DFT results

When Ru3Zn2Si [Cmmm] is calculated with DFT-HSE06, the atomic volume is 13 A^3/atom.

When Ga2ZnGeO6 [#146] is calculated with HISS+SOC, the atomic volume is 10 A^3/atom.

When intermetallic MgCuIn [#216] is calculated with LAK, the atomic volume is 21 A^3/atom.

We ran vdW-DF-cx on the lanthanum platinum arsenide LaPtAs [#63] and found that its atomic volume is 22 A^3/atom.

We ran rVV10 on the bismuth indium sulfide BiInS3 [#36] and found that its atomic volume is 28 A^3/atom.

We ran PET-MAD-S 1.6 (machine-learned potential) on GaNbO4 [C2/m] (+0.75% biaxial strain in the (001) plane) and found that its atomic volume is 13 A^3/atom. In the lab, unstrained GaNbO4 (C2) shows a volume of 12.59 Å³/atom (diffraction).

When the magnesium cadmium zinc selenide MgCd2ZnSe4 [#38] is calculated with DFT-PBEsol, the atomic volume is 26 A^3/atom.

When Al2AsSb [#115] (biaxial ε_∥ = +1.2%, (001) plane) is calculated with DFT-HSE06, the atomic volume is 26 A^3/atom.

When Ba2Au4ZnGaIn2 [#21] is calculated with DFT-PBEsol, the atomic volume is 24 A^3/atom.

When ZrCo2P2 [P-3m1] (at 1.5 GPa) is calculated with DFT-HSE06, the atomic volume is 14 A^3/atom.

When intermetallic YbHgSn [#186] is calculated with DFT-PBEsol, the atomic volume is 25 A^3/atom.

When La2AsO2 [#139] is calculated with DFT-r2SCAN, the atomic volume is 21 A^3/atom.

We ran DFT-r2SCAN on IrSbP [#14] (biaxial ε_∥ = -3%, (001) plane) and found that its atomic volume is 18 A^3/atom.

We ran vdW-DF3-opt1 on the cadmium hafnium oxide CdHfO3 [#148] and found that its atomic volume is 13 A^3/atom.

We ran PET-OMAD-S (machine-learned potential) on Hf2Mo2C3N [#47] and found that its atomic volume is 11 A^3/atom.

When orthorhombic tridymite (SiO2) [#20] (P = 1.5 GPa) is calculated with r2SCAN-L, the atomic volume is 14 A^3/atom. In the lab, SiO2 (C2221) at ambient pressure shows a volume of 15.08 Å³/atom (diffraction).

We ran PET-OMAD-S (machine-learned potential) on intermetallic CaGa2 [#194] and found that its atomic volume is 20 A^3/atom.

When the sodium aluminum indium iodide Na4AlInI6 [#12] is calculated with PET-OMat-S (machine-learned potential), the atomic volume is 37 A^3/atom.

We ran DFT (LDA) on LaYCN2O2 [#156] (P = 5 GPa) and found that its atomic volume is 14 A^3/atom.

We ran CHGNet 0.3.0+D3(BJ) (machine-learned potential) on CdZnSeTe [I212121] and found that its atomic volume is 28 A^3/atom.

We ran MACE-MPA-0 (machine-learned potential) on intermetallic Zr6RhNi [#200] and found that its atomic volume is 20 A^3/atom.

We ran DFT-HSE06 on Ga3AlAs3Bi [#160] and found that its atomic volume is 25 A^3/atom.

We ran HISS on the tungsten phosphide WP2 [#36] (biaxial ε_∥ = -1%, (001) plane) and found that its atomic volume is 14 A^3/atom. When unstrained WP2 (Cmc21) is measured, the volume is 14.64 Å³/atom (diffraction).

When Pb2Ge2STe3 [#160] is calculated with r2SCAN+rVV10, the atomic volume is 29 A^3/atom.